r²SCAN+rVV10 gives a shorted capacitor of wurtzite Al0.67Sc0.33N (0001) on Pt(111) and under Ti-ended TiN(111) (8 cation planes thick, ordered alloy with zigzag chains of the rarer cation, fcc Pt and rock-salt TiN strained to fit the film, abrupt single-domain model, polarized away from the top interface, planes counted from the interface that the polarization points away from) (remark: not checked against measurements; the top electrode is strained by up to 5.6%) a mean cation Bader charge in cation plane 7 of 2.23 e and a mean cation Bader charge in cation plane 8 of 2.18 e.

RPBE//rev-vdW-DF2 predicts that the reaction CH3NH* → CH3N* + H* on Mo/N-terminated β-Mo2N(001) (remark: not checked against measurements) has a reaction energy (each species adsorbed separately) of -0.09 eV.

HSE06 on r²SCAN geometries gives an O atom (bonded to 3 Ga; 3.39 Å from the defect) at interstitial H (charge -1; as a hydroxyl; nearest metals Ga at 2.4 Å, Ga at 2.5 Å, Ga at 2.5 Å, Ga at 2.6 Å and Ga at 2.7 Å) in amorphous-phase Ga2O3 (remark: such values missed their lab check; a learned potential made the glass; metals trap two of the electrons, and in HSE06 such forms are almost never as stable as charge +1; includes a lasting rearrangement of the glass) a quadrupole coupling C_Q of ¹⁷O of 4.92 MHz.

rev-vdW-DF2 predicts that hexagonal VSi2 has a volume of 12.7 Å³/atom. In the lab, it shows a volume of 12.82 Å³/atom (diffraction).

DFT-r2SCAN gives C(Si) in beta-Si3N4 (q = -2) (remark: such values missed their lab check; the frozen core may make Si's shifts 10 to 20% too large) an initial-state Si 2p binding-energy shift from the perfect crystal (one atom 1.9 Å from the defect's centre) of -1.70 eV, an initial-state Si 2p binding-energy shift from the perfect crystal (one atom 2.5 Å from the defect's centre) of -1.13 eV, an initial-state Si 2p binding-energy shift from the perfect crystal (one atom 2.6 Å from the defect's centre) of -0.86 eV, an initial-state Si 2p binding-energy shift from the perfect crystal (one atom 2.9 Å from the defect's centre) of -0.76 eV, an initial-state Si 2p binding-energy shift from the perfect crystal (one atom 3.1 Å from the defect's centre, the lower in value of 2 sorts there) of -1.10 eV and an initial-state Si 2p binding-energy shift from the perfect crystal (one atom 3.1 Å from the defect's centre, the higher in value of 2 sorts there) of -0.69 eV.

ωB97M-V/C-PCM//B3LYP-D4 predicts that the aqueous cleavage of the Si-O bond of Si(OSiH3)2(CH3)-OSiH3 (a cluster model of a low-k organosilicate) by HF with acetic acid (explicit solvation by 3 extra waters, 1 molar etchant in preassociated form, associative channel) (remark: this method missed its lab check; the change with temperature is unreliable) has a log10 of the Eyring rate per bond in s⁻¹ (80 °C, 1 mol/L of preassociated etchant) of -1.0.

r²SCAN+rVV10 predicts that an anatase cell of 8 TiO2 units with nitrogen replacing 1 of the oxygen atoms and 1 H in the interstices (space group Cm, lowest-energy configuration sampled, fully relaxed at zero pressure) (remark: not checked against measurements) has a mean bond length of H of 1.027 Å, a shortest bond of H of 1.027 Å and an effective coordination number of H of 1.

DFT-HSE06 predicts that interstitial S diffusion in alpha-Al2O3 (path: the lowest for long-range travel, charge +2) (remark: not checked against measurements) has a migration barrier of 2.20 eV.